alpha-Se2Br2: calculated and measured properties

### Volume
| source | value | notes |
|---|---|---|
| lab | 31.48 Å³/atom | diffraction |
| r2SCAN+rVV10 | 29.91 Å³/atom | calculated |
| rev-vdW-DF2 | 28.55 Å³/atom | calculated |
| r2SCAN+D4 | 30.99 Å³/atom | calculated |